Computed values

rev-vdW-DF2 gives Zr2VS4Se2 (space group P3m1) a ΔEf of -1.22 eV atom⁻¹.
HSE06 hybrid DFT predicts that CaSn2S3 (space group P-3m1) (at 3 GPa) has a calculated band gap of 0.75 eV.
DFT (PBEsol) predicts that Ag2InF5 (space group Cmcm) has a direction-averaged hole mass mh (harmonic mean) of 3.124 m_0.
rev-vdW-DF2 predicts that SrClI (space group C2/m) has an atomic volume of 36.1 Å3/atom.
r²SCAN+rVV10 predicts that WTa2Se6 (space group P-6m2) has a density ρ of 8.397 g/cm3, a mean distance to the closest neighbouring atom of 2.576 angstrom, a cell length a of 3.406 angstrom, a c of 20.06 angstrom and a mean bond length between the Ta site and its 6 nearest neighbours of 2.586 angstrom.
DFT (PBEsol) predicts that Ba2SrCl6 (space group P-62m) has a lowest zone-center optical phonon frequency (negative if imaginary) of 55.92 1/cm, an average high-frequency dielectric constant of 3.436, an orientationally averaged refractive index in the long-wavelength limit of 1.854 and a birefringence (ne − no) of -0.033.
r2SCAN meta-GGA gives y-Y2Si2O7 (-1% biaxial strain in the (001) plane) a first-shell O bond distance (max.) of 1.680 angstrom and an out-of-plane strain normal to (001) of 0.708 %.
PET-OMAD-S (machine-learned potential) predicts that MgCd2Hg2S5 (space group C2/m) (remark: without LO-TO splitting) has a highest-frequency Γ mode without LO–TO splitting of 260 1/cm.
r2SCAN meta-GGA predicts that SbVO4 (space group I41/a) has an atomic volume of 11.9 Å3/atom.
HSE06 hybrid DFT predicts that Pd3Cu3Sn2 (space group Pmmm) has an atomic volume of 15.2 Å3/atom.
DFT (PBEsol) predicts that Ca2ZrTiO6 (space group P4/mmm) (remark: doubtful) has a direction-averaged hole mass mh (harmonic mean) of 1.446 m_0.
Measurements on Ir (Fm-3m) find a volume of 14.15 Å³/atom (diffraction). GFN1-xTB (tight binding) predicts that fcc Ir (space group Fm-3m) has an atomic volume of 15.3 Å3/atom.
DFT-LDA predicts that Sb2S3 (space group P21/m) has an effective mass of electrons of 0.24 m_0.
DFT (PBEsol) gives Sc3Rh2Ag3 (space group P-62m) a ΔEf of -0.54 eV atom⁻¹.
DFT (PBEsol) gives Hf4AlC2Se (space group P-6m2) a D(E) averaged from about 0.2 eV below to about 0.2 eV above EF of 0.196 states/eV per atom.
r2SCAN meta-GGA gives Na2NiO2 (space group Immm) (-1.5% biaxial strain in the (100) plane, other dimensions held) a direction-averaged hole mass mh (harmonic mean) of 3.397 m_0, a strain energy Es of 3.531 meV atom⁻¹ and a mean in-plane normal stress in the tension-positive convention of -3.207 GPa.
r2SCAN meta-GGA predicts that InGa3Al2N6 (space group C222) has a direction-averaged hole mass mh (harmonic mean) of 0.475 m_0, a G_VRH of 103.6 GPa, an isotropic Young's modulus in the Voigt–Reuss–Hill (VRH) scheme of 263.2 GPa, a Poisson's ratio (Hill) of 0.270 and a HV (empirical estimate) of 15.65 GPa.
BLYP gives Hf3Pt5 (space group Pbam) an atomic volume of 18.6 Å3/atom.
PBEsol+DMFT gives MnSn6 (space group Cmcm) a largest long-lived d-shell local moment in the paramagnetic state of 3.514 μB and a max. d-shell μ_inst of 3.664 μB.
DFT (PBEsol) predicts that Pb2TiSnO6 (space group Pmm2) has a ΔEf of -1.91 eV atom⁻¹.
r²SCAN+D3(BJ) gives Hf2TiSe6 (space group C2/m) an atomic volume of 24.1 Å3/atom.
HISS gives MnAl2PbO6 (space group R3) (remark: not the ground state) a maximum local spin moment of 2.822 μB.
r²SCAN+SOC gives Cu4AgAl5 (space group P4/mmm) (-2.4% uniaxial strain along [110]) a D(E) averaged from about 0.2 eV below to about 0.2 eV above EF of 0.304 states/eV per atom.
HSE06+D3(BJ) gives In3Te4 (space group R-3m) (+4.5% shear strain between [11-20] and [0001]) a calculated band gap of 0.00 eV.